Computed values

compound; symmetry; system; functional; remark; result; experimental value
InGaAlSb₃; P3m1; -; PET-MAD-S 1.6 (machine-learned potential); -; "single-crystal elastic constant C44 21.12 GPa; Voigt-Reuss-Hill Poisson ratio ν_VRH 0.280; Vickers hardness predicted by an empirical model 3.623 GPa; longitudinal sound speed in the polycrystalline material 3.913 km/s; transverse elastic wave velocity in the polycrystal 2.163 km/s; Debye temperature derived from elastic moduli 228.1 K"; -
In₃AlGa₂As₆; P31m; -; vdW-DF-cx; doubtful: it includes the strain energy of another functional's geometry; ΔEf -0.25 eV/atom; -
TlAuBi₂; P4/mmm; -; PBE+SOC; doubtful: the k-mesh, or the interpolation on it, may be too coarse; "electronic DOS in a window of about ±0.2 eV centered on the Fermi energy 0.489 states/eV per atom; mean Fermi velocity ⟨vF⟩ 6.830 10⁵ m/s"; -
ordered InSe₀.₅S₀.₅; -; sheet; PBEsol+D3(BJ); -; computed Eg^dir 1.492 eV; -
Cd₄SSeTe₂; R3m; -; DFT (PBE); -; "a-axis lattice constant 4.486 angstrom; c-axis length 43.99 angstrom; D_calc 5.301 g cm⁻³; ⟨dNN⟩ 2.702 angstrom; distance from tellurium to the closest atom in its first coordination shell 2.812 angstrom; maximum distance from Te to its first-shell neighbors 2.860 angstrom"; -
CrAlBr6; -; sheet; HSE06 hybrid DFT; -; net magnetic moment μ 0.38 Bohr magnetons per atom; -
Heusler FeCo₂In; Fm3̄m; at 3 GPa; DFT (PBEsol); -; "mean Fermi velocity ⟨vF⟩ 5.765 10⁵ m/s; largest local spin magnetic moment μ_spin 2.781 μ_B"; -
YSc₂AlN₄; R3m; -; PET-MAD-S 1.6+D3(BJ) (machine-learned potential); -; "polycrystalline shear modulus in the Voigt-Reuss-Hill approximation 141.8 GPa; Young's modulus (Voigt–Reuss–Hill average) 343.0 GPa; single-crystal elastic constant C11 384.8 GPa; single-crystal elastic constant C12 117.6 GPa; single-crystal elastic constant C13 82.63 GPa; single-crystal elastic constant C33 433.5 GPa"; -
Pt2InBi; Pmn21; -; PET-OMAD-S (machine-learned potential); doubtful: it relaxed to a cell whose proportions differ from the given one's by over 8%; "polycrystalline shear modulus in the Voigt-Reuss-Hill approximation 22.21 GPa; Young's modulus (Voigt–Reuss–Hill average) 62.67 GPa"; -
Ga2AlP3; P3m1; +3.6% shear strain between [11-20] and [1-100]; HSE06@PBE; -; computed Eg^dir 2.446 eV; -
CuNb; Cmcm; -; DFT (PBEsol); -; ΔEf 0.07 eV/atom; -
ordered SnS₀.₅Te₀.₅; -; sheet, +4% biaxial strain in its plane; PET-OMat-S (machine-learned potential); without LO-TO splitting; top zone-centre optical mode 277 cm-1; -
ZrTiSi2; Pmc21; +2.4% biaxial strain in the (001) plane; DFT (PBEsol); -; "electronic DOS in a window of about ±0.2 eV centered on the Fermi energy 0.307 states/eV per atom; strain-induced change in total energy 15.38 meV atom⁻¹; average in-plane stress (tensile positive) 6.280 GPa"; -
ordered Zr₀.₂₅Ti₀.₇₅O₂; P2; at 5 GPa; AM05; -; volume 10.4 A^3/atom; -
Hf3VCN3; Amm2; +3% shear strain between [010] and [001]; DFT-LDA; doubtful; "strain-induced change in total energy 4.624 meV atom⁻¹; shear stress σs 4.611 GPa"; -
AlBN₂; P3m1; -; DFT (PBEsol); -; bulk modulus 253 GPa; -
wurtzite-derived MgGeN₂; -; +1% uniaxial strain along [010]; DFT (PBE); -; computed VBM–CBM gap 2.82 eV; MgGeN2 (Pna21): band gap = 4.28 eV (film, optical transmittance)
Cu₁₂Sn₂SiGe; Fmm2; -; r2SCAN meta-GGA; -; computed VBM–CBM gap 0.00 eV; -
Ga₃In₃As₂Sb₄; Cm; -; PBE+D3(BJ); -; volume 30.1 A^3/atom; -
MnIrAl₂; P4/mmm; -; rVV10; -; "electronic DOS in a window of about ±0.2 eV centered on the Fermi energy 0.517 states/eV per atom; mean Fermi velocity ⟨vF⟩ 4.336 10⁵ m/s; spin polarisation in the vicinity of the Fermi level -66.52 %; largest local spin magnetic moment μ_spin 1.553 μ_B"; -
Ge5SnN8; R-3m; -; SevenNet-l3i5+D3(BJ) (machine-learned potential); -; minimum optical phonon frequency ω_min at the Γ point (imaginary modes negative) 96.70 cm-1; -
CuCo4Ni3; P-4m2; -; DFT (PBEsol); -; "electronic DOS in a window of about ±0.2 eV centered on the Fermi energy 1.111 states/eV per atom; spin polarisation in the vicinity of the Fermi level -71.80 %; largest local spin magnetic moment μ_spin 1.717 μ_B"; -
MgO; F4̄3m; -; DFT-LDA; -; volume 11.7 A^3/atom; MgO (Fm-3m): volume = 9.28 Å³/atom (77 K, diffraction)
RuB2-type OsB₂; -; -; SCAN; doubtful: it includes the strain energy of another functional's geometry; ΔEf -0.20 eV/atom; -